| Compound | Space group | System | experimental value | Method | Result |
|---|---|---|---|---|---|
| triclinic CaGe$_{2}$O$_{5}$ | - | +2% equibiaxial strain in (100), other strain components zero | - | PBEsol | minimum optical phonon frequency ω$_{min}$ at the Γ point (imaginary modes negative) 92.31 cm⁻¹ |
| Ga$_{2}$In$_{2}$PAs$_{3}$ | Pmm2 | - | - | r²SCAN | ΔH$_{f}$ -0.4 eV atom⁻¹ |
| HfSn2S4Se2 | Cm | +2.4% biaxial strain in the (001) plane | - | MS0 | calculated energy gap 0.7 eV |
| Sr2Sb2O7 | Imma | - | a = 7.456, b = 10.371, c = 7.686 Å (powder, on the paper's own axes) | r²SCAN | a 7.483 Å; b lattice parameter 10.40 Å; c lattice constant 7.714 Å; crystallographic density D$_{x}$ 5.873 g/cm^3; ⟨d$_{NN}$⟩ 2.054 Å; shortest O–neighbor distance in the first coordination shell 1.931 Å |
| SnIrHfLi | F-43m | - | - | r²SCAN | ΔH$_{f}$ -0.8 eV atom⁻¹ |
| Co$_{2}$NbTaGe$_{2}$ | P-4m2 | - | - | PBEsol | frequency of the highest optical mode at Γ in the computed cell 314.8 cm⁻¹ |
| GaAgSe$_{2}$O$_{8}$ | C2/m | cell parameters taken from AgInSe$_{2}$O$_{8}$ | - | HSE06 | calculated smallest direct gap 3.148 eV |
| RbLi2Sb | R3m | - | - | PBEsol | G$_{H}$ 7.58 GPa; Hill-averaged Young's modulus 19.81 GPa; elastic stiffness c11 52.81 GPa; elastic stiffness c12 8.07 GPa; elastic stiffness c13 0.71 GPa |